## Cu2MgO6W (#146)
DFT (PBEsol) results
remark: without LO-TO splitting
ω_max(Γ): 803 cm-1

## MnFe7 (Fm-3m)
HSE06 hybrid DFT results
remark: without LO-TO splitting
ω_max(Γ): 312 cm-1

## cobalt disilicide (#140), at 1.5 GPa
HSE06 hybrid DFT results
remark: without LO-TO splitting
ω_max(Γ): 450 cm-1

## AlCo2Rh (#123)
DFT (PBEsol) results
remark: without LO-TO splitting
ω_max(Γ): 352 cm-1

## rocksaline MgMoN2, +1.5% biaxial strain in the (10-10) plane
HSE06 hybrid DFT results
remark: without LO-TO splitting
ω_max(Γ): 799 cm-1

## TiPt4Al (Cmmm)
DFT (PBEsol) results
remark: without LO-TO splitting
ω_max(Γ): 361 cm-1

## ordered Zn0.5Hg0.5Se (#8), +1% uniaxial strain along [001]
DFT (PBEsol) results
remark: without LO-TO splitting
ω_max(Γ): 206 cm-1

## copper(I) dicyanamide (#63)
rVV10 results
remark: without LO-TO splitting
ω_max(Γ): 2324 cm-1
lab value: highest zone-centre phonon 2294 cm⁻¹ (powder, Raman and infrared spectroscopy)